intermetallic LaAuCuGa<sub>2</sub> [P4/nmm], biaxially strained by +0.5% in the (001) plane by PBEsol+D3(BJ) → density of states within about 0.2 eV of the Fermi energy 0.599 states/eV per atom
CuNCO [Cmcm] by rVV10 → CBM effective mass 0.60 m_0
Cd<sub>2</sub>Hg<sub>2</sub>SSe<sub>2</sub>Te [Amm2] by PET-OMat-S (machine-learned potential) → E<sub>f</sub> -0.4 eV/atom
YLu3Cu4C4 [Amm2] by r2SCAN+D3(BJ) → mean atomic volume 15 Å3/atom
Mg<sub>2</sub>SbPO<sub>6</sub> [Cmcm] by HSE06+BSE → electron–hole binding energy of the lowest direct excitonic state 1.090 eV, 589 nm refractive index with excitonic contributions included 1.901
intermetallic TiPdNiAl [P-6m2], in the unit cell of HfPdNiAl by r2SCAN → density of states within about 0.2 eV of the Fermi energy 0.719 states/eV per atom
intermetallic NbRu<sub>2</sub>CoAl<sub>2</sub> [Pmma] by SevenNet-0 (machine-learned potential) → E<sub>f</sub> -0.6 eV/atom
cesium thallium gallium oxide (Cs<sub>3</sub>Tl<sub>2</sub>GaO<sub>6</sub>) [C2/m], biaxially strained by +1.5% in the (010) plane by HLE16 → CBM effective mass 0.43 m_0
C13H6S12 [P-1] by r2SCAN+D3(BJ) → calculated E<sub>g</sub> 1.0 eV
Ga₂CrTeO₈ [Cmmm], same cell size and shape as In₂CrTeO₈ by PBEsol → total magnetic moment per atom 0.2 μ_B/atom
Hg<sub>2</sub>Cd<sub>3</sub>S<sub>4</sub>Se [I-4m2], in the unit cell of Hg<sub>2</sub>Mg<sub>3</sub>S<sub>4</sub>Se by PBEsol → calculated E<sub>g</sub> 0.3 eV
nickel iron oxide (NiFe<sub>3</sub>O<sub>6</sub>) [Cmmm] by vdW-DF (remark: not the ground state; doubtful: the cell isn't fully relaxed) → density of states within about 0.2 eV of the Fermi energy 0.950 states/eV per atom, spin polarization around the Fermi energy -78.09 %, largest single-site spin moment (m<sub>max</sub>) 2.520 Bohr magnetons
lithium scandium hafnium oxide (LiScHf<sub>2</sub>O<sub>6</sub>) [R3], in the unit cell of LiScPb<sub>2</sub>O<sub>6</sub> by r2SCAN (remark: doubtful) → direction-averaged hole mass m<sub>h</sub> (harmonic mean) 4.164 m_0
scandium cobalt aluminum germanide (Sc<sub>3</sub>CoAl<sub>3</sub>Ge<sub>2</sub>) [P-62m] by PET-OMat-S (machine-learned potential) → mean atomic volume 17 Å3/atom
Nb<sub>3</sub>SiC [Cmcm] by PET-MAD-S 1.6 (machine-learned potential) → VRH shear modulus G 121.2 GPa, VRH-averaged elastic modulus E 304.5 GPa, Poisson's ratio (Voigt–Reuss–Hill average) 0.256, longitudinal sound velocity v<sub>l</sub> (polycrystalline) 7.086 km/s, v<sub>t</sub> (polycrystal) 4.058 km/s, Debye temperature from elastic wave velocities 551.9 K
Pb2BO3Br [P321] by PBEsol → Debye temperature from elastic wave velocities 186.8 K
Ti2Co4Al3 [P-3m1] by r2SCAN → density of states within about 0.2 eV of the Fermi energy 0.440 states/eV per atom, spin polarization around the Fermi energy 16.90 %, VRH shear modulus G 87.29 GPa, VRH-averaged elastic modulus E 218.9 GPa, elastic stiffness coefficient c<sub>11</sub> 274.5 GPa, elastic stiffness coefficient c<sub>12</sub> 73.10 GPa
titanium telluride (Ti<sub>5</sub>Te<sub>4</sub>) [I4/m] by PET-MAD-S 1.6 (machine-learned potential) → mean atomic volume 22 Å3/atom [measured: volume 21.65 Å³/atom (diffraction)]
CaPt<sub>2</sub>GeSi [P4/nmm] by MACE-MPA-0 (machine-learned potential) → lowest zone-centre optic mode frequency (negative when imaginary) 36.42 cm⁻¹
ordered Hg<sub>0.2</sub>Mg<sub>0.8</sub>S [I-4] by HSE06 → calculated lowest direct band-gap energy E<sub>dir</sub> 3.448 eV, median optical excitation energy 7.689 eV
intermetallic NbRuFeIn [F-43m], biaxially strained by +1.5% in the (001) plane by HSE06 → calculated E<sub>g</sub> 0.9 eV
B<sub>4</sub>SbAsP<sub>2</sub> [Pm], under +3% shear between [010] and [001] by TASK → direction-averaged hole mass m<sub>h</sub> (harmonic mean) 0.285 m_0
In<sub>4</sub>AlN<sub>3</sub>Sb<sub>2</sub> [Cm] by HISS → calculated E<sub>g</sub> 0.0 eV
Ti4S2Se5Te [P3m1] by r2SCAN+D3(BJ) → density of states within about 0.4 eV of the Fermi energy 0.343 states/eV per atom
ordered In<sub>0.5</sub>Ga<sub>0.5</sub>P [P3m1] by PBEsol → calculated lowest direct band-gap energy E<sub>dir</sub> 0.606 eV [measured: In0.5Ga0.5P (alloy, F-43m): band gap 1.9 eV (298 K, direct, disordered, lattice-matched to GaAs, spectroscopic ellipsometry)]
sodium lithium scandium sulfide (NaLiSc<sub>2</sub>S<sub>4</sub>) [P3m1], under 8 GPa by PET-OMat-S (machine-learned potential) → mean atomic volume 17 Å3/atom
ordered Hf<sub>0.2</sub>Zr<sub>0.8</sub>Zn [P4/mmm], +0.8% [100] uniaxial strain by r2SCAN → density of states within about 0.2 eV of the Fermi energy 0.252 states/eV per atom, strain energy per atom 0.237 meV per atom, uniaxial stress (+ tensile, − compressive) 0.562 GPa
intermetallic RhCo<sub>7</sub> [P-6m2], +2.4% (11-20) biaxial strain, out-of-plane dimension fixed by r2SCAN → total magnetic moment per atom 1.7 μ_B/atom
intermetallic NiPdZn<sub>10</sub> [Imm2], +2.25% strain along the [010] axis, no transverse cell relaxation by r2SCAN → nearest-neighbor distance averaged over all atoms 2.636 Å, d<sub>min</sub>(Zn–first shell) 2.625 Å, longest Zn–neighbour distance in the first coordination sphere 2.805 Å
B<sub>4</sub>BiAsSb<sub>2</sub> [Amm2], biaxially strained by -0.8% in the (001) plane by r2SCAN → calculated lowest direct band-gap energy E<sub>dir</sub> 0.605 eV
intermetallic CoPd<sub>3</sub>Pt<sub>3</sub> [R3m] by EAM (force field) → VRH shear modulus G 64.90 GPa, VRH-averaged elastic modulus E 179.2 GPa, elastic stiffness coefficient c<sub>11</sub> 373.7 GPa, elastic stiffness coefficient c<sub>12</sub> 218.0 GPa, elastic stiffness coefficient c<sub>13</sub> 189.2 GPa, elastic stiffness coefficient c<sub>33</sub> 325.6 GPa
Si2GeC3 [Cm], +1.6% biaxial strain in the (100) plane, other dimensions held by HSE06 → calculated lowest direct band-gap energy E<sub>dir</sub> 2.602 eV